First-principles data

formula	symmetry	observed	functional	bulk modulus B [GPa]
LaHBrI	R3m	-	rVV10	27
Be2Zn3CdSe3STe2	P1, no. 1	-	PET-MAD-S 1.6+D3(BJ) (machine-learned potential)	61
MgSO4	Cmcm	bulk modulus = 64.11 GPa (neutron powder diffraction to 6.4 GPa at room temperature)	DFT-LDA	84
YInS2	R-3m, no. 166	-	MACE-MPA-0 (machine-learned potential)	35
ZrMoW4	F-43m, no. 216	-	DFT (PBEsol)	250
MgB2GeO6	R-3, no. 148	-	MACE-MPA-0 (machine-learned potential)	159
Ba7SrO8	P-6m2	-	PET-OMAD-S (machine-learned potential)	72
W2Ru2GeSi7	P4mm	-	MACE-MPA-0 (machine-learned potential)	215